Calculated properties

DFT-r2SCAN predicts that ordered Zr₀.₅Ti₀.₅Sb₀.₅P₀.₅ in P3̄m1 has a bulk modulus of 120 GPa.
DFT-r2SCAN predicts that melilite-type Ba₂MgSi₂O₇ has a bulk modulus of 90 GPa. In experiments on Ba2MgSi2O7 (C2/c), the bulk modulus is 85 GPa (high-pressure synchrotron X-ray diffraction).